First-principles data

Compound; Space group; Case; experiment; Functional; Remark; Result
hexagonal Li₃P; -; (11-20)-oriented surface, 4.2 Å film; -; r2SCAN; -; electron affinity χ 2.1 eV
rhombohedral MgPtO₂; #166; (11-20)-oriented surface, 8.9 Å film; -; PBE; -; work function Φ 4.4 eV
NiAs-type VP; -; -; volume = 13.62 Å³/atom (diffraction); PBE; -; mean atomic volume 13 Å3/atom
trigonal NaLiS₂; #156; -; -; PBE+D4; -; "calculated largest energy gap near the Fermi level 0.959 eV; calculated HOMO-LUMO energy gap ΔEHL 0.959 eV"
monoclinic WSSe; #6; -; WSSe (P3m1): optical gap = 1.9 eV (film, 1 layer, 0 K, photoluminescence); B3LYP; -; "calculated largest energy gap near the Fermi level 1.874 eV; calculated HOMO-LUMO energy gap ΔEHL 1.874 eV"
monoclinic Mn₅Pt₃Ni₄; #6; -; -; PET-OMat-S (machine-learned potential); not the ground state; "Voigt–Reuss–Hill shear modulus 73.24 GPa; isotropic Young's modulus in the Voigt–Reuss–Hill (VRH) scheme 184.2 GPa; maximum zone-centre vibrational frequency of the computational cell 284.1 1/cm; Poisson's ratio (Hill) 0.258; vL (polycrystal) 4.384 km/s; shear sound speed (polycrystalline) 2.506 km/s"
monoclinic Ge₅SnSiC₅; #6; -; -; PBE+D3(BJ); -; mean atomic volume 14 Å3/atom
orthorhombic CrVO₄; #63; -; ordered moment = 2.1 μB (powder, for Cr, 4.2 K, low-resolution neutron diffraction); PBE+U; -; maximum atom-resolved spin moment 2.891 μ_B
tetragonal Hg₂MgS₂Se; #119; (100)-oriented surface, 8.4 Å film; -; PBEsol; -; electron affinity χ 4.6 eV
trigonal FePtNi₄; #156; -; -; PBEsol; -; ΔEf 0.0 eV/atom
SrCaH₄; -; (010) slab, about 14 Å thick (on the ordered crystal's own axes), with F for the outermost H; -; PBE; -; ionization potential (IP) 4.0 eV
fluorite-type AuGa₂; -; -; volume = 18.57 Å³/atom (diffraction); r2SCAN; -; mean atomic volume 19 Å3/atom
Si2N2O; Cmc21; (110) surface, 14.1 Å film; -; PBE0@PBE; -; calculated VBM–CBM gap 6.0 eV
L12 ScIn₃; -; (111)-oriented surface, 7.7 Å film; -; PBEsol; -; specific surface energy 0.8 J m⁻²
orthorhombic ZrSnGe₂O₈; #21; -; -; r2SCAN; -; hole effective mass mh* harmonically averaged over directions 3.363 m0
Si8GeC5Sn2; P3m1; -; -; PBE; -; "ρ_calc 4.018 g/cm³; mean nearest-neighbor separation 2.037 angstrom; lattice parameter along the a axis 3.131 angstrom; c-axis length 28.96 angstrom; average distance from Ge to its 4 nearest neighbors 2.095 angstrom; average distance from C to its 4 nearest neighbors 1.946 angstrom"
monoclinic Hf₃TiS₈; #10; -; -; PBE+D3(BJ); doubtful; electron band mass 0.67 m0
Pb4SnSe5; R-3m; (11-20) surface, 8.7 Å film; -; PBE; -; "mean nearest-neighbor separation 2.861 angstrom; vertical distance between the film's topmost and bottommost nuclei 6.526 angstrom; shortest interatomic distance d_min 2.783 angstrom"
trigonal SbI₃; -; 2D form, 1 layer; bulk SbI3 (R-3): band gap = 2.3 eV; HSE06@PBE; -; calculated VBM–CBM gap 2.8 eV
NbP; I41md; Ti substituting for Nb, 1 in 18; -; PET-OMat-S (machine-learned potential); -; substitution energy E_sub -0.2 eV
alpha-Ga₂O₃; -; (0001)-oriented surface, 6.7 Å film; bulk Ga2O3 (α (corundum), R-3c): smallest direct gap = 5.3 eV; revPBE; -; calculated Eg (direct) 3.334 eV
WMoS2Se2; Cm; sheet, 3 layers; -; HSE06@PBE; doubtful; ionization potential (IP) 4.0 eV
trigonal CdZnSSe; #156; (11-20)-oriented surface, 6.1 Å film; -; HSE06@PBE; -; electron affinity χ 3.7 eV
orthorhombic MoPt₂; #71; (001)-oriented surface, 16.7 Å film; -; PBE; -; calculated VBM–CBM gap 0.0 eV